Q: What does PET-OMat-S (machine-learned potential) give for CoCu2Al (space group #12)?
A: The formation enthalpy is -0.14 eV atom⁻¹.

Q: What does r²SCAN+SOC give for TaTi3V6W2 (space group #160) (remark: doubtful: it includes the strain energy of another functional's geometry)?
A: The formation enthalpy is 0.00 eV atom⁻¹.

Task: estimate the MS1 result for an atomically thin sheet of ZrPtSSe3 (space group #6) (1-layer) (remark: doubtful: it includes the strain energy of another functional's geometry).
Answer: formation enthalpy -0.86 eV atom⁻¹

Task: estimate the r²SCAN+D3(BJ) result for an atomically thin sheet of HfSn4S9Se (space group #8) (1-layer).
Answer: formation enthalpy -0.73 eV atom⁻¹

Task: estimate the PET-OMAD-S (machine-learned potential) result for TiRu5Al4 (space group #123).
Answer: formation enthalpy -0.67 eV atom⁻¹

Task: estimate the DFT-LDA result for InSbS4 (space group #10) (remark: doubtful: it includes the strain energy of another functional's geometry).
Answer: formation enthalpy -0.38 eV atom⁻¹

Task: estimate the r2SCAN meta-GGA result for RuPdGaAl (space group #216).
Answer: formation enthalpy -0.65 eV atom⁻¹

Q: What does r²SCAN+SOC give for Fe2P-type Pd2Ge?
A: The formation enthalpy is -0.52 eV atom⁻¹.

Q: What does HSE06 hybrid DFT give for Y3Au2Al3 (space group #189) (remark: doubtful: it includes the strain energy of another functional's geometry)?
A: The formation enthalpy is -0.67 eV atom⁻¹.

Task: estimate the vdW-DF2 result for Sr6Ga5N (space group #167) (remark: doubtful: it includes the strain energy of another functional's geometry).
Answer: formation enthalpy -0.62 eV atom⁻¹

Q: What does r2SCAN meta-GGA give for Pb2Cd6Se4Te3S (space group #42)?
A: The formation enthalpy is -0.58 eV atom⁻¹.

Q: What does r²SCAN+SOC give for Ti3W3Al2 (space group #155) (remark: doubtful: it includes the strain energy of another functional's geometry)?
A: The formation enthalpy is -0.16 eV atom⁻¹.

Task: estimate the PET-MAD-S 1.6 (machine-learned potential) result for ordered Cs0.75Rb0.25Hg (space group #1).
Answer: formation enthalpy -0.24 eV atom⁻¹

Task: estimate the GGA-PBEsol result for PbSi2Ge3 (space group C2221).
Answer: formation enthalpy 0.14 eV atom⁻¹

Q: What does vdW-DF-C09 give for La2SiO5 (space group P21/c) (remark: doubtful: it includes the strain energy of another functional's geometry)?
A: The formation enthalpy is -3.49 eV atom⁻¹.

Q: What does r2SCAN meta-GGA give for Zr3Pd5 (space group #123)?
A: The formation enthalpy is -0.77 eV atom⁻¹.

Q: What does MACE-MPA-0 (machine-learned potential) give for VW2Ge3Si3 (space group I4mm)?
A: The formation enthalpy is -0.16 eV atom⁻¹.

Task: estimate the WC result for KAuCl2 (space group P63/mmc) (remark: doubtful: it includes the strain energy of another functional's geometry).
Answer: formation enthalpy -1.07 eV atom⁻¹

Task: estimate the rSCAN result for B5P2AsSb2 (space group #1) (remark: doubtful: it includes the strain energy of another functional's geometry).
Answer: formation enthalpy -0.03 eV atom⁻¹

Q: What does SevenNet-l3i5 (machine-learned potential) give for Sr4RuO6 (space group #167)?
A: The formation enthalpy is -2.31 eV atom⁻¹.

Q: What does HSE06 hybrid DFT give for NbB3 (space group #15)?
A: The formation enthalpy is -0.55 eV atom⁻¹.

Task: estimate the DFT-LDA result for a sheet of Nb2Pt2Se3STe4.
Answer: formation enthalpy -0.37 eV atom⁻¹

Task: estimate the PET-MAD-S 1.6 (machine-learned potential) result for CdHg3SeS3 (space group #160).
Answer: formation enthalpy -0.37 eV atom⁻¹

Q: What does WC give for MnCo2Sn (space group #123) (remark: doubtful: it includes the strain energy of another functional's geometry)?
A: The formation enthalpy is 0.01 eV atom⁻¹.
Experiment gives MnCo2Sn (Fm-3m) a formation enthalpy of -62.41 kJ/mol (powder, 298 K, high-temperature direct synthesis calorimetry).